Computed values

crystal; space group; system; functional; result; experiment
MoW3Se3Te5; Pm; As_Se (site 1 of 3), 1/6 substitution; PBE+D3(BJ); "lattice parameter along the a axis 6.220 angstrom; lattice constant b 3.402 angstrom; lattice constant c 12.97 angstrom; average distance from the impurity site to the 3 nearest atoms 2.600 angstrom; change in average atomic volume -1.163 %"; -
NbNiSi; F-43m; -; GGA-PBE; lattice parameter along the a axis 5.670 angstrom; -
InAlAsBi; Pmm2; -; GGA-PBEsol; "lattice parameter along the a axis 4.336 angstrom; lattice constant b 4.410 angstrom; lattice constant c 6.235 angstrom; ρ_calc 5.929 g/cm3; mean NN distance 2.611 angstrom; average distance from As to its 4 nearest neighbors 2.600 angstrom"; -
2H-MoS2; -; biaxially strained by +2% in the (0001) plane; PBE+D3(BJ); "lattice parameter along the a axis 3.211 angstrom; lattice constant c 11.99 angstrom"; unstrained MoS2 (hexagonal, P63/mmc): a = 3.15, c = 12.32 Å (298 K)
C; Fmmm; -; r2SCAN+rVV10; "lattice parameter along the a axis 2.455 angstrom; lattice constant b 4.252 angstrom; lattice constant c 6.748 angstrom; ρ_calc 2.265 g/cm3; mean NN distance 1.417 angstrom; average interlayer distance d 3.374 angstrom"; "a = 2.456, b = 4.254, c = 6.696 Å (diffraction, on the paper's own axes); C (phase not stated): density 3.5 g/cm³ (293 K, higher of two allotrope values)"
Al2GeI2; -; P substituting for Ge in a sheet, 1 in 7; GGA-PBE; "lattice parameter along the a axis 3.922 angstrom; vertical height h between the lowest and highest atoms 6.680 angstrom; average distance from the impurity site to the 6 nearest atoms 2.549 angstrom; change in the in-plane area per atom -0.142 %"; -
Mn3ZnN; Pm-3m; -; DFT-LDA; "lattice parameter along the a axis 3.688 angstrom; ρ_calc 8.081 g/cm3; mean NN distance 1.997 angstrom; average distance from Zn to its 12 nearest neighbors 2.608 angstrom"; -
NiPtIr2Si4; Pm; -; GGA-PBE; "lattice parameter along the a axis 5.418 angstrom; lattice constant b 3.495 angstrom; lattice constant c 6.014 angstrom; ρ_calc 10.94 g/cm3; mean NN distance 2.394 angstrom; average distance from Pt to its 10 nearest neighbors 2.646 angstrom"; -
Al2Ga2GeO8; C2/m; -; GGA-PBE; "lattice parameter along the a axis 12.24 angstrom; lattice constant b 3.005 angstrom; lattice constant c 9.381 angstrom"; -
cubic TaKO3; -; Ba_K, 25% Ba substitution; GGA-PBEsol; "lattice parameter along the a axis 4.012 angstrom; average distance from the impurity site to the 12 nearest atoms 2.819 angstrom; change in average atomic volume 1.877 %"; -
Se; P3121; under -0.8% of biaxial strain in the (0001) plane; GGA-PBE; "lattice parameter along the a axis 4.029 angstrom; lattice constant c 5.283 angstrom"; unstrained Se (hexagonal, P3121): a = 4.366, c = 4.959 Å (298 K)
Be2CaAs2; C2/m; -; GGA-PBE; "lattice parameter along the a axis 6.723 angstrom; lattice constant b 3.883 angstrom; lattice constant c 6.811 angstrom; ρ_calc 3.885 g/cm3; mean NN distance 2.455 angstrom; average distance from As to its 4 nearest neighbors 2.333 angstrom"; -